Calculations on Gd3InN in Pm-3m with DFT (r2SCAN) yield an E_f of -1.1 eV atom⁻¹.

With the study of a defect in HSE06 (with r2SCAN+rVV10's lattice and size correction), we obtain for a C interstitial in Zn3TeSe2 in Cc a donor level below the CBM (HSE06) of 1.61 eV, a HSE06 defect acceptor level above the VBM of 1.66 eV and a distance of the deepest charge transition level from the closer band edge, calculated with HSE06 of 0.66 eV.

With DFT (r2SCAN), we obtain for Ti2VMo2 in R-3m an E_f of -0.1 eV atom⁻¹.

Calculations on red zinc diphosphide with derived from HSE06, and from the study of doping limits (r2SCAN, against HSE06's band edges) yield a Fermi energy range ΔE_F between the two doping limits of 2.83 eV.

With DFT (r2SCAN), we obtain for Hf36B in P-3m1 (no spin) an E_f of 0.0 eV atom⁻¹.

Calculations on AgHgS in C2/m with DD-r2SCANH with spin-orbit coupling yield a calculated E_gap of 1.9 eV.

Calculations on rock-salt lead(II) sulfide(1 0 0) surface with r2SCAN+rVV10 yield a surface energy of 0.4 J/m^2.

Calculations on the (110) surface of Ag2CuSnS4 in I-42m with r2SCAN+rVV10 yield a surface energy of 0.6 J/m^2.

With DFT (r2SCAN), we obtain for α-MoO3 in Pnma a calculated lowest direct bandgap of 3.26 eV. As measured, MoO3 (orthorhombic alpha-MoO3, Pnma) has a smallest direct gap of 3.2 eV (nanostructure, diffuse reflectance spectroscopy).

With DFT (PBEsol), we obtain for B11 TiAu in P4/nmm a volume of 16 Å³/atom. Measurements on TiAu (Pm-3m) find a volume of 17.23 Å³/atom (diffraction).

With DFT (r2SCAN), we obtain for Ti2S in Pnnm an E_f of -1.2 eV atom⁻¹.

Calculations on Ca2(O2)F2 in C2/m with an estimate of Ce³⁺'s light (PBEsol ΔSCF and a learned potential's force constants, scaled to measurement) yield an est. Ce(III) 5d-to-4f transition energy in emission of 2.55 eV.

Calculations on Ta2Pd3Se8 in Pbam with DFT (r2SCAN) yield a shear elastic modulus of 17 GPa and a Young's modulus E of 42 GPa.

Calculations on Pd4Se in P-42_1c with RPBE yield an E_ad of H using RPBE of -0.39 eV, an E_ad of S using RPBE of -1.21 eV and a RPBE adsorption energy of H relative to that of S of 0.82 eV.

With DFT (r2SCAN), we obtain for a He interstitial in SrAu2O4 in I4_1/a a M_tot(host cell + one He atom) − M_tot(host cell) of 0.00 μB.

Calculations on BaZn2Al5 in Immm with DFT (r2SCAN) yield a transport spin polarization (negative if minority spins dominate) of 0.00 %, a lowest plasma frequency ω_p along any direction of 3.22 eV, a maximum directional plasma frequency ω_p,max of 5.87 eV, a product of bulk resistivity and electron mean free path of 21.0 10⁻¹⁶ Ω m², a ρλ along the best axis of 13.0 10⁻¹⁶ Ω m² and a ρλ along the worst axis of 37.9 10⁻¹⁶ Ω m².